Simulation summary

[r2SCAN] GaRa3N3 (No. 63): volume = 23.7 Å³ per atom
[HSEsol] wurtzite aluminium arsenide: calculated direct band gap = 2.50 eV, calculated band gap including spin-orbit coupling = 2.22 eV, ρ_calc = 3.75 g/cm^3, ΔE vs. competing phases = 5 meV atom⁻¹; vs lab value: AlAs (F-43m): band gap 2.2 eV (298 K), density 3.7 g/cm³; AlAs (zinc blende, F-43m): smallest direct gap 2.9 eV (photoresponse of surface barrier contact)